Calculated properties

| crystal | space group | case | method | remark | result | measured |
|---|---|---|---|---|---|---|
| GdNaSe2 | R-3m | - | HSE06+SOC | - | maximum local spin moment 6.827 μ_B; highest atom-resolved orbital moment mL in absolute value 0.010 μ_B | - |
| MnLaAsO6 | P312 | in the LaMnSbO6 lattice | r2SCAN+rVV10 | - | maximum local spin moment 2.701 μ_B | - |
| InCuTi2 | P4/mmm | in the Ti2PdIn lattice | PBEsol | doubtful | maximum local spin moment 0.228 μ_B | - |
| VZnF6 | P312 | in the ZnNbF6 lattice | r²SCAN | - | maximum local spin moment 0.860 μ_B | - |
| CuMoFr2I6 | Fm-3m | at 1.5 GPa | HSE06 | not the ground state | maximum local spin moment 2.571 μ_B | - |
| RuBaAsO6 | P312 | - | GAM | not the ground state | maximum local spin moment 2.003 μ_B | - |
| OsRbF6 | R-3m | - | vdW-DF2 | - | maximum local spin moment 1.998 μ_B | - |
| RuCaO4 | I41/a | ε_biax = +1% in the (001) plane, all other strains zero | r2SCAN+rVV10 | - | maximum local spin moment 0.905 μ_B; strain energy Es 1.767 meV per atom; average of the two in-plane principal stresses (tension taken as positive) 2.175 GPa | - |
| ZnMnIn2F6 | Fm-3m | - | PBEsol+SOC | - | maximum local spin moment 4.537 μ_B; highest atom-resolved orbital moment mL in absolute value 0.000 μ_B | - |
| wolframite-type NiMoO4 | P2/c | - | HSEsol | not the ground state | maximum local spin moment 1.723 μ_B | NiMoO4 (C2/m): ordered moment 1.45 μB (for Ni, 1.5 K, neutron powder diffraction) |
| ilmenite-type MnNaCl3 | - | biaxial ε∥ = -3%, (11-20) plane | HSE06 | - | maximum local spin moment 4.611 μ_B; strain energy Es 6.305 meV per atom; average of the two in-plane principal stresses (tension taken as positive) -1.463 GPa | - |
| RuMn2C6As6 | P-31m | - | PBEsol+SOC | - | maximum local spin moment 4.052 μ_B; highest atom-resolved orbital moment mL in absolute value 0.010 μ_B | - |